First-principles data

Formula, Space group, System, expt., Method, Result
InGaN2, P3m1, -, "In0.5Ga0.5N (alloy, wurtzite, P63mc): band gap 1.75 eV (film, 295 K, optical absorption)", PBE0, calculated band gap 2.10 eV
In4SbP3, P-43m, +3% biaxial strain in the (001) plane, -, DFT (r2SCAN), "energy relative to the unstrained cell 12.18 meV/atom; mean in-plane stress, positive in tension 2.284 GPa"
zinc-blende SnGe, -, +2.25% shear strain between [110] and [001], -, DFT (PBE), density of states within about 0.2 eV of the Fermi level 0.058 states/eV per atom; energy relative to the unstrained cell 1.463 meV/atom; shear stress 0.731 GPa
2H-SiC, -, started as wurtzite, "SiC (cubic, F-43m): smallest direct gap 6.0 eV (300 K)", PBE+D3, calculated smallest direct gap 4.230 eV